| compound | symmetry | system | measured | functional | remark | theoretical minimum direct energy gap [eV] |
|---|---|---|---|---|---|---|
| magnesium scandium sulfide thiospinel | - | - | band gap 3.0 eV (powder, 300 K, optical) | DFT (PBE) | - | 1.581 |
| ZrSSe | #156 | +2.4% [11-20] uniaxial strain, lateral dimensions fixed | - | hybrid DFT (HSE06) | - | 1.872 |
| Sc3InN4 | Pm-3m | - | - | hybrid DFT (HSE06) | - | 1.796 |
| AlBN2 | #156 | (0001) plane strained biaxially by -3% | - | GW (G₀W₀@PBE) | - | 6.010 |
| Al2Zn3O6 | #160 | - | - | DFT (PBEsol) | - | 1.616 |
| kyanite (Al2SiO5) | - | - | band gap 9.4 eV (kyanite, 300 K, normal-incidence specular reflectance) | mBJ | - | 7.750 |
| TiHf2SiO8 | #119 | - | - | HSEsol | - | 5.495 |
| barium lanthanum indate (BaLaInO4) | #107 | - | - | PBE0@PBE | - | 5.772 |
| ordered Hf0.5Ti0.5O2 | #7 | - | - | hybrid DFT (HSE06) | - | 4.500 |
| MgGeO2 | #156 | - | - | HSE06@PBE | - | 2.854 |
| Ta3NbN4O4 | Cm | -3% biaxial strain in the (100) plane, other dimensions held | - | HSE06@PBE | - | 3.604 |
| AlScLa2O6 | #12 | - | - | hybrid DFT (HSE06) | - | 5.541 |
| Fe2P-type barium diiodide | - | - | - | PBE+D3 | - | 3.053 |
| wurtzite aluminium nitride | - | (11-20) plane strained biaxially by -3% | unstrained AlN (2H, P63mc): band gap 6.2 eV (direct) | rSCAN | - | 5.134 |
| HfTi2O6 | C2 | - | - | hybrid DFT (HSE06) | - | 5.385 |
| CaCl2-type calcium dibromide | #58 | (100) plane strained biaxially by +1.2% | - | B3LYP | - | 6.227 |
| ordered Sc0.6In0.4N | #139 | - | - | DFT (PBEsol) | - | 0.487 |
| MgZnO2 | R-3m | -3% uniaxial strain along [0001] | MgZnO2 (alloy, P63mc): band gap 4.5 eV (film) | HSE06@PBE | - | 4.913 |
| ordered GeS0.5Se0.5 | - | 2D form, +0.5% in-plane biaxial strain | - | DFT (PBE) | doubtful: it relaxed to a cell whose proportions differ from the given one's by over 8% | 1.487 |
| TiSrBaO4 | #107 | - | - | DFT (PBEsol) | - | 2.047 |
| HfWO5 | I4mm | - | - | DFT (r2SCAN) | - | 1.973 |
| ordered In0.75Ga0.25P | #115 | (001) plane strained biaxially by +1.6% | In0.75Ga0.25P (P63mc): band gap 1.6 eV (nanostructure, 10 K, photoluminescence assigned to band-to-band emission) | PBE+D3 | - | 0.597 |
| SnHfO4 | #88 | P = 4 GPa | - | DFT (PBEsol) | - | 3.290 |
| ordered PbSe0.5Te0.5 | #115 | - | PbSe0.5Te0.5 (alloy, Fm-3m): band gap 0.3 eV (300 K, optical gap) | HSEsol | - | 1.118 |
| lithium metaniobate (LiNbO3) | #99 | under +3.38% shear between [001] and [110] | unstrained LiNbO3 (R3c): smallest direct gap 4.0 eV (single crystal, 298 K, direct transition) | HSE06@PBE | - | 4.614 |
| wurtzite BeO | P63mc | +3% uniaxial strain along [11-20] | unstrained BeO (P63mc): band gap 10.6 eV | HSE06@PBE | - | 9.256 |
| Be3ZnO4 | Amm2 | +0.75% uniaxial strain along [010] | - | DFT (PBEsol) | - | 3.410 |
| ordered SnS1.5Se0.5 | #156 | under +1.5% shear between [11-20] and [1-100] | - | HSE06@PBE | - | 1.740 |
| wurtzite aluminium antimonide | - | - | AlSb (zincblende, F-43m): smallest direct gap 2.3 eV (295 K, critical point E0, electroreflectance) | PBE0@PBE | - | 2.213 |
| GeSiN2O | #4 | (010) biaxial strain, ε∥ = +1.5%, ε⊥ = 0 | - | PBE+D3 | - | 3.610 |
| AgLaO2 | #166 | uniaxially strained by +1% along [0001] | - | DFT (PBEsol) | - | 3.040 |
| LiAgF2 | R-3m | - | - | GW (G₀W₀@PBEsol) | - | 4.015 |